H2CdO2 [P-3m1], -2.4% biaxial strain in the (0001) plane by r²SCAN+D4 -> softest optical mode frequency at q = 0 (negative if unstable) 259.5 1/cm
SrCaAlTaO6 [F-43m] by PET-OMat-S (machine-learned potential) -> B0 172 GPa
Sb3B5N8 [Pmm2] by rev-vdW-DF2 -> V/N 13.2 Å^3/atom
Co2Pd [P-3m1], (0001) in-plane biaxial strain of -1% by PBE -> magnetic moment 1.23 μ_B/atom
Fe2Co3 [I4/mmm] by PBEsol -> average DOS within approximately ±0.2 eV of the Fermi level 0.738 states/eV per atom, spin polarization near the Fermi level -60.39 %, maximum local spin moment 2.764 μB
SrTaSbO6 [F-43m] by LDA+U -> me* 0.38 mₑ
GeSnSi4N8 [P1], +1.2% uniaxial deformation along [100] by PBEsol (remark: doubtful) -> direction-averaged hole mass mh (harmonic mean) 1.323 mₑ
Ru2PS2Br [P21] by LDA -> lattice parameter a 5.701 Å, lattice parameter b 5.669 Å, c-axis lattice parameter 5.751 Å, volumetric mass density 6.740 g/cm³, average nearest-neighbor distance 2.251 Å, ∠(a, c) of the conventional cell 91.22 degrees
hexagonal diamond Sn by PET-MAD-S 1.6 (machine-learned potential) -> G_VRH 20.07 GPa, VRH Young's modulus 51.36 GPa, C11 68.50 GPa, C12 28.38 GPa, C13 19.41 GPa, C33 78.35 GPa [observed: Sn (I41/amd): Young's modulus = 50 GPa; Sn (β, I41/amd): shear modulus = 18.4 GPa (293 K)]
O3-NaVO2 by PBEsol (remark: not the ground state) -> average DOS within approximately ±0.2 eV of the Fermi level 0.762 states/eV per atom, mean Fermi velocity ⟨vF⟩ 0.945 10⁵ m/s, spin polarization near the Fermi level 93.40 %, maximum local spin moment 1.782 μB [observed: NaVO2 (C2/m): ordered moment = 0.98 μB (powder, for V)]
Sr2HfFeO6 [Fm-3m], no spin by PBE -> computed energy gap 0.00 eV
LaCoO3 [Imma], ε_biax = -4.5% in the (010) plane, all other strains zero by PBE -> magnetic moment 0.00 μ_B/atom [observed: LaCoO3 (phase not stated): saturation moment per atom = 0.14 μB (epitaxial film under tensile strain)]
YInN2 [R-3m] by HSE06 -> computed smallest direct gap 3.086 eV
4H-GeC by MACE-MPA-0 (machine-learned potential) (remark: without LO-TO splitting) -> ω_max(Γ) 688 1/cm
Ge3Si3N8 [P-6], ε_biax = +1.6% in the (0001) plane, all other strains zero by PET-OMat-S (machine-learned potential) -> E_strained − E_unstrained 8.629 meV atom⁻¹, average in-plane stress (tensile positive) 7.276 GPa
HfZr2Nb2N5 [R3m] by PBE -> computed energy gap 0.00 eV
Zr3Ta3Pb4 [Amm2] by PBEsol -> computed energy gap 0.00 eV
Nb4Mo6Mn5 [P42/mnm] by PBE -> magnetic moment 0.00 μ_B/atom
zinc blende BP, -1% uniaxial deformation along [110] by GFN1-xTB (tight binding) (remark: without LO-TO splitting) -> ω_max(Γ) 794 1/cm [observed: unstrained BP (zinc blende, F-43m): highest zone-centre phonon = 794 cm⁻¹ (300 K, Raman scattering)]
hexagonal GaN by RPBE -> C33 314.9 GPa, C44 79.88 GPa, ν (Hill average) 0.242, Vickers hardness predicted by an empirical model 14.24 GPa, longitudinal sound velocity vl (polycrystalline) 6.969 km/s, aggregate shear-wave velocity VS 4.065 km/s [observed: C33 = 398 GPa (single crystal, 300 K), C44 = 105 GPa (298 K), Poisson's ratio = 0.18 (single crystal, 298 K), Knoop hardness = 10.8 GPa (wurtzite, 300 K), longitudinal speed of sound = 7.8 km/s (from the single-crystal elastic constants), transverse speed of sound = 4.44 km/s (from the single-crystal elastic constants)]
rock salt RbI, under 1 GPa pressure by GW (G₀W₀@PBE) -> computed smallest direct gap 5.971 eV [observed: RbI (rocksalt, Fm-3m) at ambient pressure: band gap = 6.1 eV]
FeReVO6 [P42nm] by r²SCAN -> magnetic moment 0.00 μ_B/atom
HfSiC2 [P63mc] by LDA -> me* 0.47 mₑ
Ga3AlN2Sb2 [Pmm2] by PET-OMAD-S (machine-learned potential) -> formation energy from the elements -0.06 eV atom⁻¹